Crystal & Space group & Case & Method & Remark & ΔE$_{f}$ [eV per atom] & experimental value \\
\hline
HfW$_{2}$CrN$_{2}$ & P4mm & - & GGA-PBEsol & - & -0.75 & - \\
BaBi$_{2}$Al$_{2}$O$_{7}$ & R32 & - & SevenNet-0 (machine-learned potential) & - & -2.27 & - \\
V$_{2}$Al & I4/mmm & - & DFT-LDA & doubtful: it includes the strain energy of another functional's geometry & -0.17 & - \\
Al$_{3}$Si$_{5}$N$_{9}$O & Pbcm & - & GGA-PBEsol & - & -1.17 & - \\
BaHgZn$_{2}$ & R3m & - & PET-MAD-S 1.6 (machine-learned potential) & - & -0.29 & - \\
Co2Cu7Sn3 & Imm2 & - & MACE-MPA-0 (machine-learned potential) & - & 0.05 & - \\
Ag$_{4}$HgGe$_{2}$S$_{7}$ & Cc & - & r²SCAN & - & -0.30 & - \\
AgZnNbO$_{4}$ & I$\bar{4}$ & - & r²SCAN & - & -1.89 & - \\
IrTi$_{7}$ & Fmmm & - & GGA-PBEsol & - & -0.15 & - \\
Pb$_{3}$Zn$_{4}$S$_{3}$Te$_{4}$ & R3m & - & BEEF-vdW & doubtful: it includes the strain energy of another functional's geometry & -0.43 & - \\
Al$_{7}$N$_{2}$P$_{5}$ & I$\bar{4}$m2 & - & r²SCAN & - & -0.79 & - \\
Sn4GeSi3 & Amm2 & - & DFT-LDA & doubtful: it includes the strain energy of another functional's geometry & 0.10 & - \\
ordered Ca$_{0.8}$Sr$_{0.2}$Te & R$\bar{3}$m & - & PET-MAD-S 1.6 (machine-learned potential) & - & -1.96 & - \\
Zr$_{2}$V$_{2}$Ge$_{3}$ & C2/m & - & DFT-LDA & doubtful: it includes the strain energy of another functional's geometry & -0.40 & - \\
Sc$_{5}$Hf$_{3}$N$_{8}$ & R$\bar{3}$m & - & N12 & doubtful: it includes the strain energy of another functional's geometry & -1.81 & - \\
RuPt$_{3}$Al$_{4}$ & P4/mmm & - & DFT-LDA & doubtful: it includes the strain energy of another functional's geometry & -0.92 & - \\
CoPd$_{2}$ & C2/m & ferromagnetic order & LAK & doubtful: it includes the strain energy of another functional's geometry & 0.01 & - \\
ZnAu$_{2}$GeS$_{4}$ & Pmn2$_{1}$, #31 & - & GGA-PBEsol & - & -0.25 & - \\
Ga$_{7}$P$_{2}$Bi$_{2}$Sb$_{3}$ & R3m & - & PET-MAD-S 1.6 (machine-learned potential) & - & -0.17 & - \\
Zr2TiSi2 & P4/mbm & - & OFR2 & - & -0.86 & - \\
CS$_{2}$ & P$\bar{3}$m1 & - & HSE & doubtful: it includes the strain energy of another functional's geometry & 1.67 & - \\
CoPdPt$_{6}$Ni$_{6}$ & Cm & - & r²SCAN & - & -0.03 & - \\
HfNbInC & P$\bar{3}$m1 & - & GGA-PBEsol & - & -0.64 & - \\
InSbSe2 & C2/m & - & r²SCAN & - & -0.44 & - \\
GaLuO$_{3}$ & P2/m & - & r²SCAN & - & -2.63 & - \\
Zn$_{2}$GaGe & Pmma & - & HSE & doubtful: it includes the strain energy of another functional's geometry & 0.16 & - \\
ordered Mg$_{0.4}$Zn$_{0.6}$S & Imm2 & - & GGA-PBEsol & - & -1.04 & - \\
C$_{6}$H$_{10}$Cl$_{4}$N$_{4}$Pd & P$\bar{1}$ & - & optB88-vdW & doubtful: it includes the strain energy of another functional's geometry & -0.28 & - \\
MoTa$_{2}$Nb$_{4}$ & C2/m & - & GGA-PBEsol & - & -0.05 & - \\
Tl2PdO2 & Immm & - & DFT-LDA & doubtful: it includes the strain energy of another functional's geometry & -0.60 & - \\
MnCo2Ge & Fm-3m & - & r2SCAN-L & - & -0.27 & formation enthalpy -126.4 kJ/mol (powder, 298 K, high-temperature direct synthesis calorimetry) \\
Ba$_{2}$Zn$_{2}$GeSn & P$\bar{6}$m2 & - & LAK & doubtful: it includes the strain energy of another functional's geometry & -0.52 & - \\